Simulation summary

Task: estimate the PBEsol+DMFT result for Fe5SbAs3 in Imm2 (+2.25% shear strain between [001] and [100]).
Answer: maximum long-time d-shell magnetic moment in the paramagnetic phase 1.417 Bohr magnetons, maximum instantaneous local moment of a d shell 2.134 Bohr magnetons and mass enhancement factor 2.478

Q: What does HSE06 give for BaZnCdGa2 in Imm2, #44?
A: The bulk modulus is 45 GPa.

Task: estimate the HSE06+D3(BJ) result for VClBr3 in Pmn2_1, #31.
Answer: highest spin magnetic moment among all atomic sites 1.052 Bohr magnetons

Task: estimate the LAK result for ZrAu2Al in P63/mmc (-0.8% biaxial strain in the (0001) plane).
Answer: density of electronic states g(E) within roughly 0.2 eV on either side of the Fermi level 0.512 states/eV per atom

Task: estimate the WC result for MnTe in P6_3/mmc, #194.
Answer: density of electronic states g(E) within roughly 0.2 eV on either side of the Fermi level 0.364 states/eV per atom, avg. Fermi velocity vF 3.104 10⁵ m/s and highest spin magnetic moment among all atomic sites 3.813 Bohr magnetons
Measurements on it find an ordered moment of 5 μB (NiAs type, for Mn).

Q: What does PET-OMat-S (machine-learned potential) give for CrAu5 in C2/m, #12 (+2% uniaxial strain along [001], other dimensions held)?
A: The energy difference ΔE with respect to the unstrained lattice is 2.539 meV atom⁻¹ and the uniaxial stress (tension positive) is 2.418 GPa.

Q: What does PBEsol give for RbFeF6 in R-3m?
A: The V/N is 15.4 Å³ per atom.

Task: estimate the PBEsol result for TiMoTaO6 in P-31c, #163 (+1.5% uniaxial strain along [11-20]).
Answer: V/N 11.0 Å³ per atom

Q: What does r²SCAN give for Ru3Ni3Ge2Si2 in Cm, #8 (+1% biaxial strain in the (010) plane)?
A: The density of electronic states g(E) within roughly 0.2 eV on either side of the Fermi level is 0.671 states/eV per atom, the energy difference ΔE with respect to the unstrained lattice is 1.838 meV atom⁻¹ and the ⟨σ∥⟩ (tension positive) is 2.117 GPa.

Q: What does r²SCAN give for UNiCu4 in F-43m?
A: The bulk modulus is 164 GPa.

Q: What does MACE-MPA-0 (machine-learned potential) give for WRhNi2 in I4/mmm?
A: The V/N is 13.0 Å³ per atom.

Q: What does PBEsol give for Ba2ScNbO6 in Amm2 (-3% biaxial strain in the (010) plane)?
A: The unit-cell parameter a is 7.961 Å, the b-axis lattice constant is 5.923 Å, the lattice parameter c is 5.653 Å, the density is 6.336 g cm⁻³, the mean nearest-neighbor separation is 2.112 Å and the shortest Ba–X distance (X in the first shell) is 2.725 Å.

Q: What does r²SCAN give for CsKNa2Te2 in P4mm, #99?
A: The unit-cell parameter a is 5.211 Å, the lattice parameter c is 8.442 Å, the density is 3.428 g cm⁻³ and the mean nearest-neighbor separation is 3.356 Å.

Task: estimate the PBEsol result for CdSnMg2Te4 in I-4, #82.
Answer: directionally averaged hole effective mass (harmonic mean) 0.550 mₑ and median of the optical transition energies 3.804 eV

Q: What does r²SCAN give for Au2Ni3B2 in C2/m, #12?
A: The average distance from the Au site to its 2 nearest neighbors is 2.404 Å.

Task: estimate the M05-2X result for C4H5N2O3P in P2_1/c, #14 (at 1 GPa).
Answer: theoretical band gap 6.94 eV

Q: What does r²SCAN give for Hf2NbWC4 in C2/m, #12?
A: The V/N is 11.5 Å³ per atom.

Q: What does r²SCAN give for Sc3Ru2Ga in P4/mmm, #123 (+2% biaxial strain in the (001) plane)?
A: The V/N is 17.5 Å³ per atom.

Task: estimate the PBEsol result for RaMgBiH in P3m1.
Answer: directionally averaged hole effective mass (harmonic mean) 0.682 mₑ, VRH shear modulus G 22.49 GPa, Hill Young's modulus EH 54.89 GPa, C11 78.26 GPa and C12 25.32 GPa

Task: estimate the MACE-MPA-0 (machine-learned potential) result for PbSn5Se6 in C2/m, #12.
Answer: bulk modulus 46 GPa

Task: estimate the r2SCAN+rVV10 result for SnSi3O6 in R-3.
Answer: formation energy per atom -1.87 eV atom⁻¹

Q: What does SevenNet-0 (machine-learned potential) give for HfCrRuAl in F-43m, #216 (remark: without LO-TO splitting)?
A: The maximum zone-center phonon frequency (no LO-TO splitting) is 296 cm-1.

Q: What does MACE-MPA-0 (machine-learned potential) give for NaNdTa2O6 in Fm-3m?
A: The formation energy per atom is -2.82 eV atom⁻¹.

Q: What does PET-OMAD-S (machine-learned potential) give for Cs2KRbS6 in Cm, #8?
A: The bulk modulus is 16 GPa.

Task: estimate the PBEsol result for AgCuF3 in Pm-3m, #221.
Answer: V/N 12.3 Å³ per atom

Q: What does HSE06+D3 give for C12H4F4Cl2Se2 in P-1, #2?
A: The V/N is 14.0 Å³ per atom.

Q: What does v2-sregTM give for C5H12S4 in I-4, #82?
A: The theoretical smallest direct gap is 4.398 eV.

Q: What does PBEsol give for Pt5Ni3 in P4/mmm, #123 (spins alternating (110) planes)?
A: The density of electronic states g(E) within roughly 0.4 eV on either side of the Fermi level is 1.734 states/eV per atom, the highest spin magnetic moment among all atomic sites is 0.308 Bohr magnetons and the total energy relative to the FM-initialised calculation is 27.31 meV per Ni atom.

Q: What does r²SCAN give for LuV4Cu3O12 in Im-3?
A: The V/N is 9.6 Å³ per atom.

Task: estimate the HSE06 result for Ba2CaRuSe6 in I4/m, #87 (-1.2% biaxial strain in the (001) plane).
Answer: total magnetic moment per atom 0.00 μB per atom

Q: What does HSE06 give for Y2Ga4ScAlN8 in Amm2, #38 (-3% uniaxial strain along [001])?
A: The theoretical band gap is 2.63 eV.

Q: What does mBEEF give for MoB in I41/amd (-4.5% uniaxial strain along [001])?
A: The V/N is 9.9 Å³ per atom.
When unstrained MoB (I41/amd) is measured, the volume is 10.23 Å³/atom (diffraction).